DFT results

When CuNiBa (space group P-6m2, no. 187) is calculated with LDA, the volume is 21.2 Å³/atom. We ran PBEsol on InLaS2 (space group R-3m, no. 166) and found that its lowest optical phonon at the zone centre (negative if imaginary) is 46.64 cm⁻¹. We ran rVV10 on Pt2TeS3 (space group P-3m1) and found that its bulk modulus is 48 GPa. We ran PBEsol on Sn2Si2CGe3 (space group Amm2) (-3% uniaxial strain along [001]) and found that its lowest optical phonon at the zone centre (negative if imaginary) is 42.77 cm⁻¹. We ran HISS on AlInLi2S2Se2 (space group P1, no. 1) and found that its lowest optical phonon at the zone centre (negative if imaginary) is 87.70 cm⁻¹. When PbHfO3 (space group P21/m) is calculated with r2SCAN, the volume is 14.9 Å³/atom. As measured, PbHfO3 (Pbam) has a volume of 14.12 Å³/atom (diffraction). We ran HSE06 on La3Sb2Te (space group P-3m1, no. 164) and found that its theoretical band gap is 0.00 eV. We ran r²SCAN+SOC on SnPb3S4 (space group P4/mmm, no. 123) and found that its volume is 26.0 Å³/atom.